crystal & symmetry & case & theory & remark & calculated E_gap [eV] & measured \\
\hline
1T-niobium diselenide & P-3m1 & -1.5% biaxial strain in (0001), no Poisson relaxation & GFN1-xTB (tight binding) & - & 0.0 & unstrained NbSe2 (P63/mmc): band gap = 0 eV (a metal, no gap) \\
LiO4Br & - & atomically thin sheet & PBE0@PBE & - & 6.4 & - \\
beta-GaSe & P63/mmc & +0.8% biaxial strain in the (0001) plane & HSE06@PBE & - & 1.4 & unstrained GaSe (P63/mmc): band gap = 2.0 eV \\
CsRbPdHgI6 & P4/nmm & - & HSE06 & - & 1.9 & - \\
InGa2AlAs4 & P-4m2 & -3.6% uniaxial strain along [100], other dimensions held & HSE06@PBE & - & 1.2 & - \\
Mo3Cr3Si2 & R32 & - & LDA (VWN) & - & 0.0 & - \\
Ga3AlN4 & P-43m & - & GW (G0W0 from PBE) & - & 3.9 & Al0.25Ga0.75N (alloy): optical gap = 4.2 eV (film, nanostructure, 10 K, approximate absorption edge, waveguide layer in GaN quantum dot heterostructure, photoluminescence excitation) \\
HfMoZr2Te8 & - & sheet & PBEsol & - & 0.0 & - \\
B2 TiZn & Pm-3m & starting from the CsCl-type structure & PBE & - & 0.0 & - \\
TiSiO4 & C2/m & +3% uniaxial strain along [010] & PBE & - & 2.4 & - \\
In2AlP2As & P3m1 & +1.5% biaxial strain parallel to (0001) & PW91 & - & 0.6 & - \\
RbScTiO4 & I4mm & - & r²SCAN & - & 2.4 & - \\
zinc-blende SnC & F-43m & - & HSE06@PBE & - & 1.5 & - \\
MoW3 & Fm-3m & +1% biaxial strain in the (001) plane & optB88-vdW & - & 0.0 & - \\
LiAuS2 & C2/c & - & PBE+D4 & doubtful: it relaxed to a cell whose proportions differ from the given one's by over 8% & 0.1 & - \\
Mg2SnTiO6 & P4mm & - & PBE & - & 2.5 & - \\
AlN & F-43m & +0.8% biaxial strain in the (001) plane & GW (G0W0 from PBE) & - & 4.5 & unstrained AlN (zinc blende, F-43m): band gap = 5.34 eV (indirect) \\
SnGe & Imm2 & +1% biaxial strain in (001), no Poisson relaxation & vdW-DF-C09 & - & 0.0 & - \\
Bi3SbTe6 & - & sheet, +1% uniaxial strain along a shortest lattice vector & HSE06@PBE & - & 1.2 & - \\
Ga4Se3S & P3m1 & - & HSE06@PBE & - & 1.7 & - \\
GaSb (gallium antimonide) & - & - & PBE & - & 0.2 & band gap = 0.7 eV (zincblende, 300 K) \\
cubic Ba2BiTaO6 & Fm-3m & - & PW91 & - & 2.6 & Ba2BiTaO6 (R-3): band gap = 3.2 eV (film, 40 nm, optical absorption) \\
rhombohedral GaLaO3 & R-3c & - & PBE & - & 3.4 & GaLaO3 (Pnma): band gap = 4.4 eV \\
Sc2InN3 & P-3m1 & +2% uniaxial deformation along [0001] & r²SCAN+D3(BJ) & - & 1.3 & - \\